When Rb2CdTiO4 [I-4, #82] (fixed K2CdTiO4 cell) is calculated with PBEsol, the calculated VBM–CBM gap is 3.20 eV.

We ran r2SCAN on SrY4Ag5 [P4/mmm, #123] and found that its wavenumber of the lowest-lying optical phonon at the Brillouin zone centre (negative if imaginary) is 34.06 cm^-1.

We ran r2SCAN+D3(BJ) on TaPtTe5 [Cmcm, #63] (-1.5% (010) biaxial strain) and found that its lattice parameter along the a axis is 3.687 Å, its length of lattice vector b is 13.62 Å, its unit cell dimension c is 15.27 Å, its mass density is 8.782 g cm⁻³, its average distance from each atom to its closest neighbor is 2.701 Å and its distance from tantalum to the closest atom in its first coordination shell is 2.822 Å.

When TiNi6Zn [P-6m2, #187] is calculated with SevenNet-l3i5 (machine-learned potential), the bulk elastic modulus is 194 GPa.

When Cu2CdSiS4 [Ama2, #40] is calculated with r2SCAN+SOC, the DOS within ~0.4 eV of EF is 0.216 states/eV per atom.

When HfRh5 [Cmmm, #65] is calculated with MACE-MPA-0 (machine-learned potential), the ΔHf is -0.47 eV/atom.

When VRuGa [P63/mmc, #194] is calculated with r2SCAN, the atomic volume is 13.6 Å^3/atom.

We ran LDA on chalcopyrite copper gallium telluride (uniaxial strain ∥ [100]: +3%, transverse dimensions constant) (remark: doubtful: the gap is so narrow that the bands may be inverted) and found that its conduction-band effective mass is 0.03 m_e.

When PbB2HfO6 [R-3] is calculated with PBEsol, the calculated VBM–CBM gap is 4.12 eV.

When rosiaite (lead metaantimonate) is calculated with r2SCAN, the ΔHf is -1.63 eV/atom.

We ran HSE06 on atokite (Pd3Sn) and found that its atomic volume is 16.0 Å^3/atom. When it is measured, the volume is 15.61 Å³/atom (diffraction).

We ran MS2 on inverse trirutile Cr2TeO6 (FM spin arrangement) and found that its magnetic moment is 0.67 μB per atom.